Calculated properties

With r2SCAN+D4, we obtain for monoclinic Nb₂PtTe₆ (C2/m) a shear elastic modulus of 15 GPa and a Young's modulus E of 39 GPa.

With r2SCAN+rVV10, we obtain for cubic BiRhS (P2₁3) a shear elastic modulus of 69 GPa and a Young's modulus E of 175 GPa.

In the lab, SnS (Pnma) shows a shear modulus of 23.11 GPa (polycrystal, 97% dense, ultrasonic speeds) and a Young's modulus of 39.6 GPa (ultrasonic pulse echo). With r2SCAN+rVV10, we obtain for SnS (Cmc21) a shear elastic modulus of 21 GPa and a Young's modulus E of 51 GPa.

With r²SCAN, we obtain for orthorhombic AsCu₃S₂Se₂ (Pmn2₁) a shear elastic modulus of 32 GPa and a Young's modulus E of 83 GPa.

With r²SCAN, we obtain for Ta2CrB6 (P6/mmm) a shear elastic modulus of 210 GPa and a Young's modulus E of 502 GPa.

Calculations on monoclinic Cr₃O₈ (C2/m) with r2SCAN+U+rVV10 yield a shear elastic modulus of 25 GPa and a Young's modulus E of 60 GPa.

With r²SCAN, we obtain for TlSe-type InSe₂Tl a shear elastic modulus of 14 GPa and a Young's modulus E of 36 GPa.

With r²SCAN, we obtain for Ti4MoSe4 (I4/m) a shear elastic modulus of 57 GPa and a Young's modulus E of 143 GPa.

Measurements on CdSe (F-43m) find a Young's modulus of 53 GPa (film, on GaSb (211)B substrate, nanoindentation). Measurements on CdSe (P63mc) find a shear modulus of 15.3 GPa. With r2SCAN+rVV10, we obtain for zinc-blende CdSe (F-43m) a shear elastic modulus of 14 GPa and a Young's modulus E of 40 GPa.

Calculations on hexagonal Al₂Au₂Sn (P6₃/mmc) with r²SCAN yield a shear elastic modulus of 36 GPa and a Young's modulus E of 98 GPa.

With r²SCAN, we obtain for rhombohedral CaGe₈Sr₃ (R32) a shear elastic modulus of 22 GPa and a Young's modulus E of 57 GPa.

Calculations on trigonal Mn₂O₆Pb (P3̄1m) with r²SCAN yield a shear elastic modulus of 90 GPa and a Young's modulus E of 231 GPa.

With r²SCAN, we obtain for Pr2Cu5Al5 (Pmmm) a shear elastic modulus of 65 GPa and a Young's modulus E of 162 GPa.

Calculations on hexagonal Ge₂LaRh₃ (P6₃/mmc) with r²SCAN yield a shear elastic modulus of 43 GPa and a Young's modulus E of 117 GPa.

Calculations on triclinic BrGdMoO₄ (P1̄) with r²SCAN yield a shear elastic modulus of 21 GPa and a Young's modulus E of 56 GPa.

With r2SCAN+U, we obtain for 6H-Ba₃Fe₂O₉W a shear elastic modulus of 76 GPa and a Young's modulus E of 193 GPa.